SCAN predicts that orthorhombic Al2DyLaO6 (Pmn2_1, #31) (remark: 4f moments left out) has a magnetic moment per atom of 0.00 μ_B/atom.

r²SCAN gives triclinic GaCo4 (P-1, #2) a calculated density of 8.90 g cm⁻³, an energy above the convex hull of competing phases of 52 meV/atom, a cohesive energy per atom of 4.37 eV/atom and a density of states at the Fermi level of 0.69 per eV per atom.

r²SCAN+rVV10 predicts that tetragonal SnF4 (I4/mmm, #139) has a calculated smallest direct gap of 4.40 eV.

r²SCAN gives CrV2O5 (Cmcm) an average volume per atom of 10.9 A^3/atom.

evGW0 gives spinel WNa2O4 a calculated band gap of 8.17 eV.

r²SCAN gives CuSc3O6 (P-1) a maximum local magnetic moment of 0.08 Bohr magnetons, a saturation magnetic polarisation Js of 0.00 T and a magnetic energy difference ΔE = E_other − EFM (lowest-energy other order) of 2 meV per magnetic atom.

RPA, on RPBE's structures gives a (111) slab of tetragonal CuTiGe (P4/nmm, #129) (sites: 1) a hydrogen adsorption energy in the random phase approximation of -0.61 eV, a nitrogen adsorption energy in the random phase approximation of -0.71 eV and an adsorption energy difference (H minus N) in the random phase approximation of 0.10 eV.

r²SCAN gives a (110) slab of tetragonal Ca2Sb (I4/mmm, #139) a surface energy γ of 0.61 J/m².

HSE06+D3 gives Pb2Sb3O9Cl (R-3) a calculated band gap of 3.66 eV.

r²SCAN gives the (110) surface of NbTcOsAl (F-43m) a surface energy γ of 2.69 J/m².

r²SCAN predicts that cubic MgLi6O4 (Fd-3m, #227) has an average volume per atom of 9.2 A^3/atom.

r²SCAN+rVV10 predicts that orthorhombic ordered Mg0.5Zn0.5I2 (Pnma, #62) has an average volume per atom of 35.9 A^3/atom.

r²SCAN predicts that tetragonal ordered BaPtCd0.5Zn0.5 (P-4m2, #115) has a formation energy from the elements of -0.65 eV/atom.

HSE gives monoclinic SnLa3CsTe3 (P2_1/m, #11) a calculated smallest direct gap of 0.21 eV.

r²SCAN+rVV10 gives triclinic Cs6SbTe5O11F7 (P1, #1) a magnetic moment per atom of 0.00 μ_B/atom.

r²SCAN predicts that rhombohedral SnB2O4 (R-3, #148) has an elastic shear modulus of 18 GPa and a Young's modulus of elasticity of 37 GPa.

r²SCAN gives Ga4SnO7 (Pmn21) an incompressibility of 43 GPa.

r²SCAN predicts that GaSn4Bi (R-3m) (no spin) has a formation energy from the elements of 0.06 eV/atom.

r²SCAN gives cubic Al6Ba4O13 (I-43m, #217) a calculated density of 3.77 g cm⁻³, an energy above the convex hull of competing phases of 27 meV/atom and a cohesive energy per atom of 6.16 eV/atom.

r²SCAN gives β-Cr2CaO4 a maximum local magnetic moment of 2.39 Bohr magnetons, a saturation magnetic polarisation Js of 0.00 T and a magnetic energy difference ΔE = E_other − EFM (lowest-energy other order) of -24 meV per magnetic atom. When Cr2CaO4 (Pnma) is measured, the ordered moment is 2.88 μB (for Cr, 1.5 K, neutron powder diffraction).

r²SCAN+U ΔSCF, scaled to measurement gives tetragonal LaOBr (P4/nmm, #129) an est. first 4f-to-5d transition energy of Ce(III) in absorption of 3.52 eV.

RPBE predicts that a (010) slab of orthorhombic Al2CoLa (Cmcm, #63) (remark: on (010), next to Al and La) has a dissociation barrier of adsorbed N2 (RPBE) of 0.71 eV, a DFT-RPBE transition state energy for dissociative chemisorption of N2 of -0.05 eV and a dissociative chemisorption energy of N2 with fragments on neighbouring sites at the RPBE level of -2.12 eV.

r²SCAN predicts that neutral V(O) in cubic PaBiK2O6 (Fm-3m, #225) has a vacancy-induced change in total magnetic moment of 0.00 Bohr magnetons.

r²SCAN+U gives orthorhombic Ti15ScO32 (Amm2, #38) (remark: the magnetic order is undecided) a maximum local magnetic moment of 0.06 Bohr magnetons, a saturation magnetic polarisation Js of 0.02 T, a magnitude of the spin polarization at the Fermi level of 66 % and a magnetic energy difference ΔE = E_other − EFM (lowest-energy other order) of 0.4 meV per magnetic atom.